Calculated properties

| Compound | Space group | System | Functional | Remark | Result | measured |
|---|---|---|---|---|---|---|
| YSi3 | I4/mmm | Ta substituting for Y (site 1 of 2), 1 in 8 | r2SCAN | - | substitution energy 2.56 eV | - |
| monoclinic Sr2SbSnP (010) surface | P21/m | 17.6 Å thick | r2SCAN | - | VBM depth below vacuum 3.90 eV | - |
| orthorhombic intermetallic Ru5Pt3 | Cmm2 | neutral Pt-on-Ru antisite (next to 6 Pt and 6 Ru), supercell size: 32 atoms, chemical potential limit: Ru-rich | HSE06 | doubtful: it includes the strain energy of another functional's geometry | E_f 0.03 eV | - |
| monoclinic vanadium telluride V2Te3 | C2/m | - | r2SCAN+D3(BJ)+SOC | - | DOS near E_F (about ±0.2 eV) 0.551 states/eV per atom | - |
| trigonal palladium germanide Pd25Ge9 | P-3 | Al-for-Ge substitution (8-fold site), site fraction 1/9 | HSE06 | doubtful: it includes the strain energy of another functional's geometry | substitution energy -0.63 eV | - |
| intermetallic MnNi5 | - | thin film exposing the (10-10) face, ~7 Å thick ({11-20} of the parent hexagonal lattice), outermost Ni replaced by Pd | vdW-DF-cx | - | net magnetization 1.00 Bohr magnetons per atom | - |
| Cs2AuH5 | I4mm | (100) surface, 6.2 Å film | HSE06 | - | surface formation energy 0.13 J/m^2 | - |
| hexagonal In2SeS | P63mc | Ga-for-In substitution (site 1 of 4), site fraction 1/24 | SevenNet-0 (machine-learned potential) | doubtful: it includes the strain energy of another functional's geometry | substitution energy -0.15 eV | - |
| cubic intermetallic TiRhCo4 | F-43m | Mg-for-Ti substitution, site fraction 1/4 | r2SCAN | doubtful | a-axis length 6.649 angstrom; average bond length at the dopant site (16 nearest neighbors) 2.803 angstrom; volume change per atom 0.785 % | - |
| B2 PdAl | Pm-3m | Ga substituting for Al, 1 in 16 | optB88-vdW | - | DOS near E_F (about ±0.4 eV) 0.335 states/eV per atom | - |
| Zr3Pt2AuAl3 | P31m | neutral Au-on-Al antisite, 54-atom cell, from the pure elements | HSE06 | doubtful: it includes the strain energy of another functional's geometry | E_f 0.67 eV | - |
| monoclinic magnesium lead tin selenide MgPbSn4Se6 | P2/m | neutral vacancy on the Se sublattice (site 4 of 4), relative to the pure elements, supercell of 24 atoms | optB88-vdW | - | E_f 2.38 eV | - |
| monoclinic Cu2ZnSiSSe3 (010) surface | Cm | 3.8 Å thick | HSE06 | - | surface formation energy 0.39 J/m^2 | - |
| tetragonal Zr4Ta3Nb4VN4 | I4mm | - | r2SCAN | - | volume per atom 15.1 A^3/atom | - |
| monoclinic YFeRuAsP | C2 | - | HISS+SOC | - | DOS near E_F (about ±0.4 eV) 0.240 states/eV per atom; energy relative to the composition-weighted average of YRu2AsP and YFe2AsP in their I4mm forms 28.06 meV/atom | - |
| orthorhombic beryllium zinc sulfide BeZn2S3 (010) surface | Imm2 | 5.5 Å thick | HSE06 | - | computed energy band gap 3.60 eV | - |
| tetragonal Al3AsSb2 (100) surface | I-4m2 | 6.4 Å thick | HISS | - | electron affinity χ 4.84 eV | - |
| FePt4Pd | P4/mmm | (110) surface, 7.7 Å film | vdW-DF2 | - | computed energy band gap 0.00 eV | - |
| orthorhombic cesium scandium fluoride CsSc2F7 | Cmmm | neutral F interstitial, relative to the pure elements, supercell of 30 atoms | HSE06 | doubtful: it includes the strain energy of another functional's geometry | E_f 0.71 eV | - |
| hexagonal LaBr3 | - | Se-for-Br substitution, site fraction 1/18 | LDA | - | cell spin magnetic moment 1 Bohr magnetons; max. atomic spin moment m_s 0.785 Bohr magnetons | - |
| C40 CrSi2 | P6222 | Te substituting for Cr, 8.33% Te | r2SCAN0+SOC | - | computed widest DOS gap near the Fermi level E_F 1.250 eV; computed energy separation between the highest filled and lowest empty states 1.250 eV | undoped CrSi2 (P6222): band gap 0.35 eV |
| monoclinic Ca2Fe2Ge2N | C2/m | - | HSE06 | - | computed energy band gap 0.00 eV | - |
| tetragonal calcium ruthenium iron phosphide CaRuFeP2 | I-4m2 | neutral vacancy on the P sublattice, calculated in a cell of 25 atoms | PBEsol | - | average outward movement of the atoms coordinating the defect site -0.017 angstrom; displacement d_max of the most displaced host atom 0.196 angstrom | - |
| hexagonal intermetallic RuIr (11-20) surface | P-6m2 | 5.4 Å thick | r2SCAN+SOC | - | work function Φ 4.70 eV | - |